Calculations on the (110) surface of LaSc2Al3 (P4/mmm) (7.3 Å film) with LDA yield a work function of 3.78 eV.
With PBEsol, we obtain for a (11-20)-oriented HfZr2MoC4 surface (No. 160) (8.1 Å film) a work function of 3.61 eV.
With PBEsol, we obtain for a (10-10)-oriented CoAl5 surface (No. 164) (7.3 Å film) a work function of 4.27 eV.
With PBEsol, we obtain for a (010)-oriented AuAsTe4 surface (No. 12) (8.4 Å film) a work function of 4.40 eV.
With r2SCAN, we obtain for a (11-20)-oriented YNi2Ga surface (No. 194) (10.2 Å film) a work function of 4.04 eV.
With HSE06, we obtain for a (010)-oriented Sr2FeO3 surface (No. 71) (7.6 Å film) (remark: doubtful: the run may have ended in a false, metastable or unconverged electronic or spin state) a work function of 2.67 eV.
Calculations on a (0001)-oriented Ca4Ag2Ga surface (No. 166) (8.3 Å film) with r2SCAN yield a work function of 2.67 eV.
With PBEsol, we obtain for a (010)-oriented Pt2B surface (No. 58) (5.6 Å film) a work function of 5.17 eV.
With PBEsol, we obtain for a (100) film of YZnGa3 (about 8 Å thick, with Al for the outermost Ga) a work function of 4.27 eV.
Calculations on the (110) surface of Au (C2/m) (9.9 Å film) with rMS-RPBEl (remark: doubtful) yield a work function of 5.14 eV. As measured, Au (fcc, Fm-3m) has a work function of 5.37 eV ((110) face).
Calculations on a (110)-oriented Sr4Mg5La surface (No. 123) (8.6 Å film) with HSE12s yield a work function of 2.83 eV.
With optB86b-vdW, we obtain for a (110)-oriented Y3Ru2Zn surface (No. 123) (9.6 Å film) a work function of 3.75 eV.
Calculations on the (11-20) surface of PdNi3GeSi (P3m1) (7.9 Å film) with PBEsol yield a work function of 5.01 eV.
With r²SCAN+D3(BJ)-ATM, we obtain for a sheet of Hf2ZrTaS8 (No. 12) (2 layers) a work function of 5.28 eV.
Calculations on the (10-10) surface of Zr6GeSb2 (P-62m) (19.5 Å film) with HSE06 yield a work function of 3.75 eV.
With HSE06, we obtain for a (110) film of MgZrZn2 (about 12 Å thick, with Hf for the outermost Mg) a work function of 4.26 eV.
Calculations on a (100) film of ordered W0.75Mo0.25C (about 7 Å thick ({11-20} on the underlying hexagonal axes), with Nb for the outermost Mo) with HSE06 yield a work function of 4.35 eV.
Calculations on a (0001) film of TiCo3 (about 8 Å thick) with PBEsol yield a work function of 4.93 eV.
With MS-B86bl, we obtain for a (101)-oriented AuCu8 surface (No. 139) (9.9 Å film) a work function of 4.32 eV.
Calculations on a (11-20)-oriented BaInTeO6 surface (No. 149) (8.2 Å film) with r2SCAN yield a work function of 7.28 eV.
With HLE17, we obtain for a (110)-oriented WMo2Cr surface (No. 99) (4.3 Å film) a work function of 4.91 eV.
Calculations on a (110) film of RuPtNi2Al2 (about 8 Å thick, with Ge for the outermost Al) with HSE06 yield a work function of 4.95 eV.
Calculations on a sheet of Co2NiTe6 (No. 162) (1 layer) with HSE06 yield a work function of 5.39 eV.
Calculations on a (100)-oriented LaNi2GeN surface (No. 63) (7.3 Å film) with PBEsol yield a work function of 3.76 eV.